At the HISS level, a two-dimensional crystal of Sn₄PtS₉Se (space group Cm, No. 8) (thickness 1 layer) shows a computed smallest direct gap of 2.769 eV.
At the r²SCAN level, a two-dimensional crystal of CaGe₂P₂ (space group R-3m, No. 166) (thickness 1 layer) shows a computed smallest direct gap of 1.961 eV.
According to LDA, the GaAlNAs (110) surface (space group P222₁, No. 17) (film 3.6 angstroms in thickness) has a computed smallest direct gap of 2.428 eV.
According to HISS+SOC, the (010) surface of CdHg2S3 (space group Cc) (12.4 Å film) has a computed smallest direct gap of 1.906 eV.
According to HSEsol, the Tl₅Br₄I (100) surface (space group C2/m, No. 12) (film 13.5 angstroms in thickness) has a computed smallest direct gap of 3.141 eV.
According to HSE, the InAl₂NAs₂ (010) surface (space group Cm, No. 8) (film 3.7 angstroms in thickness) has a computed smallest direct gap of 2.633 eV.
At the HSE level, ScIn₂GaN₄ (space group C2/m, No. 12) shows a computed smallest direct gap of 2.416 eV.
According to HSE, the CdZn₂SSe₂ (100) surface (space group I-4m2, No. 119) (film 8.0 angstroms in thickness) has a computed smallest direct gap of 2.554 eV.
According to LDA, a sheet of Sn2GeS2Se4 (space group C2/m) (1 layer) has a computed smallest direct gap of 0.387 eV.
At the HSEsol level, a (110)-oriented slab of BaPdS₂ (≈11 Å thick, Ba → Pb substitution at the outermost Ba sites) shows a computed smallest direct gap of 1.731 eV.
At the HISS level, the (010) facet of scandium orthoniobate (ScNbO₄) (space group C2/c, No. 15) (film 5.2 angstroms in thickness) (remark: doubtful: the cells may differ in a second way, such as a distortion that only some of them made, so their differences needn't come from the stated change) shows a computed smallest direct gap of 6.001 eV. In the lab, ScNbO4 (P2/c) shows an optical gap of 4.8 eV (from a fit with excitons, not a Tauc plot, at room temperature, by diffuse reflectance, on a powder).
According to mBEEF, the CsKNa₂Te₂ (10-10) surface (space group P-3m1, No. 164) (film 9.3 angstroms in thickness) has a computed smallest direct gap of 1.651 eV.
At the HSE level, the Ba₄SSe₃ (11-20) surface (space group R-3m, No. 166) (film 9.2 angstroms in thickness) shows a computed smallest direct gap of 2.932 eV.
According to HSE, the (11-20) surface of WTiSi2C4 (space group P3m1) (6.3 Å film) has a computed smallest direct gap of 0.616 eV.
At the HSE level, the BeZnTe₂ (010) surface (space group Pmc2₁, No. 26) (film 14.3 angstroms in thickness) shows a computed smallest direct gap of 2.755 eV.
According to r²SCAN, the (010) surface of Cs2TiF4Cl2 (space group C2/m) (10.3 Å film) has a computed smallest direct gap of 3.611 eV.